1. zinc-blende InP, (111)-plane biaxial strain: -1.5%: GFN1-xTB (tight binding) cell volume per atom 26.2 Å³ per atom; vs measured: unstrained InP (F-43m): volume 25.03 Å³/atom (diffraction)
2. NaN3 (space group R-3m): DFT-r2SCAN cell volume per atom 14.2 Å³ per atom
3. ε-HfH$_{2}$, (001)-plane biaxial strain: +1.6%: PET-MAD-S 1.6 (machine-learned potential) (remark: doubtful: it relaxed to a cell whose proportions differ from the given one's by over 8%) cell volume per atom 8.8 Å³ per atom; vs measured: unstrained HfH2 (I4/mmm): volume 8.77 Å³/atom (diffraction)
4. ScInN2 (space group P-4m2), -2% biaxial strain in the (001) plane: DFT-PBEsol cell volume per atom 14.6 Å³ per atom
5. diamond (C), at p = 16 GPa: SCC-DFTB (tight binding) cell volume per atom 5.5 Å³ per atom; vs measured: C (Fd-3m) at ambient pressure: volume 5.67 Å³/atom (313 K, diffraction)
6. AlB2-type ScB$_{2}$, (10-10)-plane biaxial strain: +0.8%: CHGNet 0.3.0 (machine-learned potential) cell volume per atom 10.2 Å³ per atom; vs measured: unstrained ScB2 (P6/mmm): volume 10.08 Å³/atom (diffraction)
7. tetragonal RhIrAl$_{2}$ (space group P4/mmm): DFT-PBEsol cell volume per atom 13.3 Å³ per atom
8. hexagonal SiGe (space group P-6m2): DFT (LDA) cell volume per atom 20.6 Å³ per atom
9. tetragonal TiCd (space group P4/nmm), (001)-plane biaxial strain: +2%: vdW-DF-C09 cell volume per atom 18.5 Å³ per atom; vs measured: unstrained TiCd (P4/nmm): volume 18.88 Å³/atom (diffraction)
10. CaC2-type BaO$_{2}$, at p = 10 GPa: DFT-PBEsol cell volume per atom 14.5 Å³ per atom; vs measured: BaO2 (I4/mmm) at ambient pressure: volume 16.33 Å³/atom (diffraction)
11. TaNbN2 (space group P-6m2), 2 + 2 superlattice: DFT-r2SCAN cell volume per atom 10.8 Å³ per atom
12. B2 ScPt (space group Pm-3m): DFT-PBE cell volume per atom 18.1 Å³ per atom; vs measured: volume 17.45 Å³/atom (diffraction)